{"formula": "Mn-Co-Pt compound MnCoPt2", "sg": "Pmmm", "xc": "PET-OMat-S (machine-learned potential)", "bulk modulus [GPa]": 214}
{"formula": "Si3Ge7", "sg": "R3m", "xc": "GFN1-xTB (tight binding)", "bulk modulus [GPa]": 73}
{"formula": "SnSi5", "sg": "P3m1", "xc": "LDA", "bulk modulus [GPa]": 81}
{"formula": "magnesium silicon nitride", "sg": "P3m1", "xc": "PET-OMAD-S (machine-learned potential)", "bulk modulus [GPa]": 157, "expt.": "MgSiN2 (Pna21): bulk modulus = 184 GPa (powder)"}
{"formula": "V-Ir compound VIr3", "sg": "Pm-3m", "case": "fixed TaIr3 cell", "xc": "PBEsol", "bulk modulus [GPa]": 249}
{"formula": "BaSrCrO3", "sg": "Imm2", "xc": "CHGNet 0.3.0 (machine-learned potential)", "remark": "not the ground state; doubtful: it relaxed to a cell whose proportions differ from the given one's by over 8%", "bulk modulus [GPa]": 81}
{"formula": "zinc metatitanate", "sg": "Pm-3m", "case": "under 3 GPa pressure", "xc": "MACE-MPA-0 (machine-learned potential)", "bulk modulus [GPa]": 194}
{"formula": "gallium scandium oxide (Ga3ScO6)", "sg": "R3", "xc": "GFN1-xTB (tight binding)", "bulk modulus [GPa]": 127}
{"formula": "Co-Ni-Cu compound CoNiCu", "sg": "P3m1", "xc": "EAM (force field)", "bulk modulus [GPa]": 155}
{"formula": "trigonal tellurium", "sg": "P3221", "xc": "r2SCAN", "bulk modulus [GPa]": 16, "expt.": "bulk modulus = 23 GPa (measurement temperature between 1 and 300 K)"}
{"formula": "niobium monoarsenide", "sg": "I41md", "xc": "PBE", "bulk modulus [GPa]": 163, "expt.": "bulk modulus = 179.6 GPa (tetragonal, powder, 300 K, high-pressure XRD)"}
{"formula": "TaSi5C3Ge3", "sg": "Cm", "xc": "SevenNet-0 (machine-learned potential)", "bulk modulus [GPa]": 110}
{"formula": "W3Cr5", "sg": "Cmm2", "xc": "PET-OMat-S (machine-learned potential)", "bulk modulus [GPa]": 239}
{"formula": "calcite-type vanadium(III) borate", "xc": "PET-OMat-S (machine-learned potential)", "bulk modulus [GPa]": 187}
{"formula": "indium lead iodide (In4PbI6)", "sg": "Pbam", "xc": "MACE-MPA-0 (machine-learned potential)", "bulk modulus [GPa]": 12}
{"formula": "yttrium indium nitride (Y2InN3)", "sg": "P-3m1", "xc": "PET-MAD-S 1.6 (machine-learned potential)", "bulk modulus [GPa]": 171}
{"formula": "metallic lithium", "sg": "Im-3m", "xc": "LDA", "bulk modulus [GPa]": 16, "expt.": "bulk modulus = 11.5 GPa (compressibility)"}
{"formula": "wurtzite gallium(III) arsenide", "sg": "P63mc", "xc": "PBE", "bulk modulus [GPa]": 56, "expt.": "GaAs (cubic, F-43m): bulk modulus = 75 GPa"}
{"formula": "calcium iron hydride (CaFeH3)", "sg": "Pm-3m", "xc": "PBEsol", "bulk modulus [GPa]": 102}
{"formula": "ruthenium oxide (Ru3O)", "sg": "P-31c", "xc": "PET-OMAD-S (machine-learned potential)", "bulk modulus [GPa]": 272}
{"formula": "β-mercuric sulfide", "sg": "F-43m", "case": "fixed CdS cell", "xc": "PET-OMat-S (machine-learned potential)", "bulk modulus [GPa]": 58, "expt.": "unstrained HgS (phase not stated): bulk modulus = 68.6 GPa"}
{"formula": "C3Si", "sg": "P-4m2", "xc": "LDA", "bulk modulus [GPa]": 301}
{"formula": "Na2As2SnS6", "sg": "P-3", "xc": "PBEsol", "bulk modulus [GPa]": 34}
{"formula": "zirconium hafnium nitride (ZrHf3N4)", "sg": "C2/m", "xc": "PET-OMat-S (machine-learned potential)", "bulk modulus [GPa]": 249}
{"formula": "Ga3AlP2Sb2", "sg": "Pmm2", "xc": "PET-OMAD-S (machine-learned potential)", "bulk modulus [GPa]": 62}
{"formula": "KAgZrS3", "sg": "Cmcm", "xc": "PET-OMAD-S+D3(BJ) (machine-learned potential)", "bulk modulus [GPa]": 47}
{"formula": "mercury indium gallium telluride (HgInGaTe4)", "sg": "Ama2", "xc": "PET-MAD-S 1.6+D3(BJ) (machine-learned potential)", "bulk modulus [GPa]": 29}
{"formula": "Al4PAs3", "sg": "Amm2", "xc": "GFN1-xTB (tight binding)", "bulk modulus [GPa]": 69}
{"formula": "Rh-Ag-Cu-In compound RhAgCuIn", "sg": "Pmmm", "xc": "SevenNet-0 (machine-learned potential)", "bulk modulus [GPa]": 125}
{"formula": "magnesium tin germanide (Mg4SnGe)", "sg": "P4/mmm", "xc": "revPBE", "bulk modulus [GPa]": 43}
{"formula": "2H-tungsten disulphide", "sg": "P63/mmc", "xc": "LDA", "bulk modulus [GPa]": 75, "expt.": "bulk modulus = 61 GPa"}
{"formula": "SnGe3", "sg": "P-4m2", "xc": "PBEsol", "bulk modulus [GPa]": 58}